r²SCAN+SOC gives the Al-Sc-Zr compound Al2Sc2Zr (I4/mmm) a density of states N(E) averaged over approximately E_F ± 0.2 eV of 0.914 states/eV per atom.

N12-SX predicts that sodium scandium chloride (Na2ScCl5) (P4/mmm) has a computed minimum direct band gap of 4.748 eV.

PBEsol gives the Ca-Rh-Ni compound Ca2Rh3Ni (R-3m) (under uniaxial strain of +1% in the [1-100] direction) (remark: without LO-TO splitting) a highest Γ-point phonon frequency of 266 cm^-1.

r²SCAN+D3(BJ)-ATM gives the Ta-Nb compound Ta5Nb3 (P4/mmm) a computed bandgap of 0.00 eV.

r²SCAN gives zinc yttrium fluoride (ZnY2F8) (C2/m) a computed minimum direct band gap of 7.042 eV.

AM05 predicts that Co3N (P6322) (-1.5% biaxial strain in the (11-20) plane) has a magnetic moment of 0.60 μ_B/atom.

r²SCAN predicts that the Y-Ni-Ag compound YNiAg (Cmcm) (lattice fixed to that of YPtAg) has a dimensionless electron–phonon coupling λ_el-ph of 0.333 and a mean free path l_e of conduction electrons at room temperature of 7.159 nm.

HSE06 predicts that Cd4MgSeTe4 (R3m) has an enthalpy of formation of -0.71 eV per atom.

r²SCAN gives indium gallium nitride (In3GaN4) (R-3m) a volume per atom of 11.8 Å³ per atom.

HSE06 predicts that manganese tin sulfide (Mn2SnS4) (Cmmm) ([010]–[100] shear strain: +1.5%) has a magnetic moment of 0.00 μ_B/atom.

PBEsol gives the Sc-Hf-Ti compound ScHf3Ti2 (P-62m) a computed bandgap of 0.00 eV.

PET-OMAD-S (machine-learned potential) predicts that Na3NbS2Se2 (Fmm2) has an enthalpy of formation of -1.01 eV per atom.

PET-OMat-S (machine-learned potential) gives Sn3Pb3Si2 (P3m1) (-0.5% biaxial strain in the (0001) plane) an elastic strain energy of 0.345 meV per atom and a mean in-plane stress σ_∥ (positive = tensile) of -0.326 GPa.

AM05 predicts that Zr3GeO8 (I-42m) has a volume per atom of 10.9 Å³ per atom. In the lab, Zr3GeO8 (I-42m) shows a volume of 10.91 Å³/atom (diffraction).

PBEsol gives lanthanum copper silicide (LaCuSi) (P6_3/mmc) (lattice fixed to that of LaZnSi) (remark: without LO-TO splitting) a highest Γ-point phonon frequency of 278 cm^-1.

TM gives AlB4P5 (R3m) a density of states N(E) averaged over approximately E_F ± 0.2 eV of 0.120 states/eV per atom.

SCAN gives LiTiNO (P-6m2) a volume per atom of 10.0 Å³ per atom.

MACE-MPA-0 (machine-learned potential) predicts that Cu3Au-type Ni3In (under uniaxial strain of +2.4% in the [001] direction) has a lowest Γ-point phonon frequency excluding acoustic modes (imaginary reported as negative) of 106.6 cm^-1.

PBEsol gives hafnium tantalum titanium nitride (Hf2TaTi3N6) (R32) (remark: without LO-TO splitting) a highest Γ-point phonon frequency of 688 cm^-1.

r²SCAN predicts that Al2NP (R3m) (-3% biaxial strain in the (0001) plane) has a lattice strain perpendicular to the (0001) planes of 1.391 %.

PET-OMAD-S (machine-learned potential) predicts that CdSiPAs (I2_12_12_1) (remark: without LO-TO splitting) has a highest Γ-point phonon frequency of 455 cm^-1.

LDA gives Pb4Cd2Se5Te (P-3m1) (remark: doubtful: the gap is so narrow that the bands may be inverted) an electron effective mass m* of 0.14 m_e.

LDA predicts that TaFeRh2 (P4/mmm) has a density of states N(E) averaged over approximately E_F ± 0.2 eV of 0.875 states/eV per atom, an avg. Fermi velocity v_F of 3.692 10⁵ m/s, a spin polarization near the Fermi level of -17.31 % and a largest atomic spin magnetic moment of 1.412 Bohr magnetons.

r²SCAN+D4 predicts that beryllium mercury zinc sulfide (BeHgZnS3) (Imm2) (+1.5% biaxial strain parallel to (100)) has an elastic strain energy of 3.997 meV per atom and a mean in-plane stress σ_∥ (positive = tensile) of 2.190 GPa.

r²SCAN predicts that the Au-Cu-Sn compound AuCu4Sn (F-43m) has an enthalpy of formation of 0.03 eV per atom.

PBEsol+DMFT gives hafnium titanium vanadium nitride (HfTiVN3) (P3m1) (+0.8% biaxial strain parallel to (0001)) a max. long-lived d moment (PM state) of 1.647 Bohr magnetons and a maximum instantaneous local moment of a d shell of 2.280 Bohr magnetons.

HISS predicts that the Ti-V-Ni compound Ti2VNi (P4/mmm) (remark: without LO-TO splitting) has a highest Γ-point phonon frequency of 321 cm^-1.

HSE06 predicts that L12 Ag3Mg (remark: doubtful) has an avg. Fermi velocity v_F of 12.29 10⁵ m/s.

SevenNet-0 (machine-learned potential) predicts that the Sr-Mg-Al compound SrMgAl3 (I-4m2) has a stiffness matrix element C44 of 18.33 GPa, a Poisson's ratio (Hill) of 0.339, a longitudinal sound speed in the polycrystalline material of 4.809 km/s, a speed of sound (shear waves, polycrystal) of 2.373 km/s and a Debye temperature from elastic constants of 275.8 K.

r²SCAN predicts that the Mg-Pt-Zn-Ga compound Mg3Pt2ZnGa3 (P-62m) has a volume per atom of 16.2 Å³ per atom.

PBE0-1/3 gives SO2 (Aea2) (at 1 GPa) a computed bandgap of 5.86 eV.

HSE06 gives silver copper tantalum telluride (Ag2CuTaTe4) (P-42m) (at 3 GPa) a volume per atom of 28.3 Å³ per atom.